First-principles data

tetragonal RuCoLa2Ge2 in No. 115, 99Ru Mössbauer parameters by r2SCAN → δ$_{IS}$ (Ru, rel. to Ru metal) -0.30 mm/s, nuclear quadrupole coupling constant of ruthenium -0.25 mm/s, electric field gradient V$_{zz}$ at Ru -3.21 ×10²¹ V/m², (V$_{xx}$ − V$_{yy}$)/V$_{zz}$ at the Ru site 0.01
Sr$_{2}$AgZn in Amm2, No. 38 by r2SCAN → wavelength of the dip in reflectivity 470 nm, R$_{min}$ at the reflectivity dip 53 %
La$_{2}$MnPt$_{4}$Sn$_{3}$ in P-4m2, No. 115 by r2SCAN → mean net atomic charge of La from Bader analysis 1.65 e, mean net atomic charge of Mn from Bader analysis 0.78 e, mean net atomic charge of Pt from Bader analysis -1.37 e, mean net atomic charge of Sn from Bader analysis 0.47 e
CuPtTe$_{4}$ in P2/m, No. 10 by r2SCAN+rVV10 → mean net atomic charge of Cu from Bader analysis 0.20 e, mean net atomic charge of Pt from Bader analysis -0.45 e, mean net atomic charge of Te from Bader analysis 0.06 e
LaMoF$_{6}$ in C2/m, No. 12 by r2SCAN+U → mean atomic volume 14.3 Å3/atom
La$_{2}$NiMnO$_{6}$ in Fm-3m, No. 225 by r2SCAN+U → formation energy -2.81 eV atom⁻¹
Ba$_{3}$YB$_{9}$O$_{18}$ in P6$_{3}$/m, No. 176 by r2SCAN → band gap pressure coefficient 81.0 meV/GPa, theoretical band gap volume deformation potential -3.97 eV, bulk modulus under hydrostatic loading 49.0 GPa
Ti2CrCo in P4/mmm by r2SCAN → resistivity × MFP, worst axis 9.55 ×10⁻¹⁶ Ω m², transport spin polarization P$_{t}$ -16 %
CsCuGaF6 in Imma by r2SCAN → formation energy -2.65 eV atom⁻¹
yavapaiite-type SrGe(PO$_{4}$)$_{2}$ in C2/m, No. 12 by r2SCAN → mean atomic volume 12.2 Å3/atom; vs measured: SrGe(PO4)2 (C2/c): volume = 12.17 Å³/atom (293 K, diffraction)
monoclinic RhAg3Cl2F6 in No. 12 by HSE06 → theoretical single-spin-channel band gap 3.32 eV
Sr4P2IBr in R-3m by r2SCAN+rVV10 → conduction-band density-of-states effective mass 1.1 m_0, conduction band effective density of states N$_{c}$ at 300 K 2.8e+19 cm⁻³, ΔE to next CB 0.55 eV, hole eff. mass 3.2 m_0, m$_{dh}$* 5.5 m_0, valence-band effective DOS at 300 K 3.2e+20 cm⁻³
Y$_{4}$Pt$_{3}$Cu in Pmm2, No. 25 by r2SCAN → total DOS at the Fermi energy calculated with SOC 0.61 per eV per atom, cohesion energy calculated with SO coupling 5.53 eV atom⁻¹
TiMoB$_{2}$ in Amm2, No. 38 by r2SCAN → average Bader volume of Ti 8.6 Å^3, average Bader volume of Mo 14.0 Å^3, average Bader volume of B 9.2 Å^3
Ca2RuZn6 in P-3m1 by r2SCAN → absorption cross section per particle volume (C$_{abs}$/V) for a small sphere immersed in water, 400 to 700 nm 15 μm²/μm³, absorption cross section per particle volume (C$_{abs}$/V) for a small sphere immersed in water, 700 to 1350 nm 4.0 μm²/μm³
Sr$_{2}$Ru$_{2}$Ga$_{2}$C in C2/m, No. 12 by r2SCAN (remark: metallic, and in good metals electrons carry most of the heat) → Pugh ratio (K/G) 1.49, longitudinal sound velocity 3.90 km/s, transverse sound velocity 2.32 km/s, mean sound velocity v$_{m}$ 2.57 km/s, Debye temperature (Θ$_{D}$) 278 K, amorphous limit of the lattice thermal conductivity 0.63 W/(m·K)
Rb$_{3}$La$_{2}$PaSe$_{6}$ in C2/m, No. 12 by r2SCAN+rVV10 → Pa spin moment magnitude (with SOC) 1.14 μB
BaAu$_{3}$Ga$_{4}$ in P4/mmm, No. 123 by r2SCAN → CIE 1976 lightness 87, a* -3, color parameter b* 5, chroma (C*$_{ab}$) 6
NaTlCuI$_{3}$ in P2$_{1}$/m, No. 11 by r2SCAN+rVV10 → average Bader volume of Na 9.9 Å^3, average Bader volume of Tl 31.7 Å^3, average Bader volume of Cu 15.1 Å^3, average Bader volume of I 46.8 Å^3
Ba$_{2}$Pd$_{4}$AgSb$_{3}$ in P-4m2, No. 115 by r2SCAN → Ba-5d N(E$_{F}$) per eV per Ba atom 0.44, Pd-4d N(E$_{F}$) per eV per Pd atom 0.34, Ag-4d N(E$_{F}$) per eV per Ag atom 0.050, Sb-5s N(E$_{F}$) per eV per Sb atom 0.034, Sb-5p N(E$_{F}$) per eV per Sb atom 0.61
Ba2Mn(AsO4)2 in P-1 by r2SCAN+U → shortest As–O distance 1.69 angstrom, shortest Mn–O distance 2.10 angstrom, shortest Ba–O distance 2.69 angstrom
Zr$_{3}$AuC$_{2}$ in P6$_{3}$/mmc, No. 194 by r2SCAN → net magnetization 0.074 T, spin polarization P at the Fermi energy -24 %
Tl$_{2}$SrHgBr$_{6}$ in R3, No. 146 by r2SCAN+rVV10 → average Bader volume of Tl 35.2 Å^3, average Bader volume of Sr 19.3 Å^3, average Bader volume of Hg 21.1 Å^3, average Bader volume of Br 39.6 Å^3
PdAu4In in C2/m by r2SCAN → per-atom electron population of the occupied Pd(4d) states 9.4, band center ε_4d − E$_{F}$ of occupied Pd states -2.53 eV, per-atom electron population of the occupied Au(5d) states 9.7, band center ε_5d − E$_{F}$ of occupied Au states -4.61 eV, per-atom electron population of the occupied In(5s) states 1.3, band center ε_5s − E$_{F}$ of occupied In states -6.25 eV